Computed values

compound, space group, functional, average volume per atom [Å^3/atom], lab value
triclinic MgSO3·5H2O, "P1, No. 1", r²SCAN+rVV10, 9.3, -
rhombohedral potassium chlorate, "R3m, No. 160", PBE, 18.3, KClO3 (P21/m): volume = 17.05 Å³/atom (diffraction)
TlReSe2, R3, r²SCAN+rVV10, 27.6, -
trigonal FeBPO6H2, "P3_221, No. 154", r²SCAN+U, 9.5, -
monoclinic dichlorine heptoxide, "C2/c, No. 15", r²SCAN+D4, 14.0, -
Nb(BF4)F4, P2/c, r2SCAN, 15.7, -
orthorhombic Ti2FeS5, "Cmcm, No. 63", PBEsol, 18.9, -
rhombohedral NaCsO, "R-3m, No. 166", r²SCAN+rVV10, 22.5, -
orthorhombic Ni6MoSc, "Pmm2, No. 25", r2SCAN, 12.0, -
rhombohedral U2Y3K4S10, "R-3m, No. 166", r2SCAN, 26.8, -
cubic AlMgLi2, "Fm-3m, No. 225", PBE, 17.3, -
hexagonal WLiN2, "P6_3/mmc, No. 194", r2SCAN, 9.6, -
RbUO3, Pm-3m, r2SCAN, 16.3, volume = 16.15 Å³/atom (diffraction)
Lu2NiGe3, P6/mmm, r2SCAN, 18.6, -
monoclinic CuYS2, "P2_1/c, No. 14", r2SCAN, 18.6, CuYS2 (Pnma): volume = 21.06 Å³/atom (diffraction)
WSe2, R3m, r²SCAN+D4, 21.8, WSe2 (P63/mmc): volume = 20.15 Å³/atom (diffraction)
rhombohedral magnesium thioaluminate, "R-3m, No. 166", PBE, 22.6, MgAl2S4 (Pnma): volume = 19.10 Å³/atom (diffraction)
MnCuZn, Imma, PBE, 13.6, -
monoclinic Nb3Cu2S6, "Cm, No. 8", PBE, 17.8, -
trigonal NbTaZrTe6, "P312, No. 149", r²SCAN+D4, 28.8, -
tetragonal iron oxyfluoride, "I4_1md, No. 109", r2SCAN, 10.9, -
monoclinic TaOsLi2O6, "Pc, No. 7", r2SCAN, 10.2, -
SrPtB, P213, r2SCAN, 18.6, -
triclinic LiMnO5As, "P-1, No. 2", r²SCAN+U+rVV10, 10.2, -